DFT results

## MoTa2CN2 (space group Amm2, #38)
PET-OMat-S (machine-learned potential) results
mean atomic volume: 11.4 A^3/atom

## Pd2Pt2Cd8MgZn3 (space group Fmm2)
PET-OMAD-S (machine-learned potential) results
mean atomic volume: 17.0 A^3/atom

## ordered GaTe0.5Se0.5 (space group P3m1, #156)
PET-OMat-S+D3(BJ) (machine-learned potential) results
mean atomic volume: 27.1 A^3/atom

## LuNaO2 (space group I41/amd, #141)
MACE-MPA-0 (machine-learned potential) results
mean atomic volume: 13.0 A^3/atom

## CuPt-ordered In0.5Ga0.5Sb
PET-MAD-S 1.6 (machine-learned potential) results
mean atomic volume: 32.0 A^3/atom

## ZnMg2Cd3Te6 (space group P31m, #157)
SevenNet-l3i5 (machine-learned potential) results
mean atomic volume: 34.7 A^3/atom

## HZn2PO5 (space group P-1)
MACE-MPA-0 (machine-learned potential) results
mean atomic volume: 11.4 A^3/atom
experiment: volume 10.82 Å³/atom (diffraction)

## ReFeTh2B8 (space group Amm2, #38)
r²SCAN results
mean atomic volume: 11.0 A^3/atom

## ThCr2Si2-type BaPd2As2 (space group I4/mmm)
GGA-PBEsol results
mean atomic volume: 20.6 A^3/atom

## NiAs-type CrSb (space group P63/mmc)
GGA-PBE results
mean atomic volume: 20.6 A^3/atom
experiment: volume 19.88 Å³/atom (diffraction)

## Nb4CNS2 (space group P-3m1)
MACE-MPA-0 (machine-learned potential) results
mean atomic volume: 13.5 A^3/atom

## SnSiO4 (space group Pmn21)
SevenNet-0 (machine-learned potential) results
mean atomic volume: 10.2 A^3/atom

## ordered In0.5Al0.5P0.5As0.5 (space group Cm, #8)
GFN1-xTB (tight binding) results
mean atomic volume: 23.7 A^3/atom

## VNbTa4N6 (space group P3, #143)
GGA-PBEsol results
mean atomic volume: 10.9 A^3/atom

## hexagonal La2O3 (space group P-3m1, #164)
GGA-PBEsol results
mean atomic volume: 16.0 A^3/atom
experiment: La2O3 (Ia-3): volume 18.62 Å³/atom (diffraction)

## ordered Zr0.25Ti0.75O2 (space group Cmmm, #65)
SevenNet-l3i5 (machine-learned potential) results
mean atomic volume: 11.3 A^3/atom

## tetragonal perovskite TiPbO3
GGA-PBEsol results
mean atomic volume: 12.6 A^3/atom
experiment: volume 12.66 Å³/atom (90 K, diffraction)

## Mo2Ta (space group Fmmm, #69)
r²SCAN results
mean atomic volume: 16.4 A^3/atom

## brucite-type H2ZnO2
MACE-MPA-0+D3(BJ) (machine-learned potential) results
mean atomic volume: 8.3 A^3/atom
experiment: H2ZnO2 (P212121): volume 10.65 Å³/atom (50 K, diffraction)

## B3N2P (space group Cm, #8)
MACE-MPA-0 (machine-learned potential) results
remark: doubtful
mean atomic volume: 10.3 A^3/atom

## RuTe2 (space group Pa-3, #205)
WC results
mean atomic volume: 22.4 A^3/atom
experiment: volume 21.75 Å³/atom (diffraction)

## Sb3O7F (space group Cmmm, #65)
GGA-PBE results
mean atomic volume: 12.4 A^3/atom

## Y3LiS3Te2 (space group P-62m, #189)
LDA results
mean atomic volume: 36.5 A^3/atom

## ZrSiC2 (space group R3m, #160)
PET-MAD-S 1.6 (machine-learned potential) results
mean atomic volume: 13.4 A^3/atom

## WNb3O8 (space group C2/m, #12)
MACE-MPA-0 (machine-learned potential) results
remark: doubtful: it relaxed to a cell whose proportions differ from the given one's by over 8%
mean atomic volume: 12.5 A^3/atom

## ordered MgS0.5Te0.5 (space group Pmn21, #31)
LDA results
mean atomic volume: 27.2 A^3/atom

## SnGe2Te3 (space group Cm, #8)
GGA-PBEsol results
mean atomic volume: 27.7 A^3/atom

## AlScO3 (space group R3c, #161)
GGA-PBE results
mean atomic volume: 10.1 A^3/atom
experiment: AlScO3 (Pnma): volume 9.30 Å³/atom (diffraction)

## RbO3Cl (space group R3m)
PBE+D3 results
remark: doubtful: it relaxed to a cell whose proportions differ from the given one's by over 8%
mean atomic volume: 17.6 A^3/atom
experiment: volume 17.51 Å³/atom (diffraction)

## ZnBeGe2As2P2 (space group C2, #5)
PBE+D3 results
mean atomic volume: 20.2 A^3/atom

## ilmenite SnMgO3
LDA results
mean atomic volume: 11.0 A^3/atom

## InGa3As4 (space group Cm)
GFN1-xTB (tight binding) results
mean atomic volume: 24.4 A^3/atom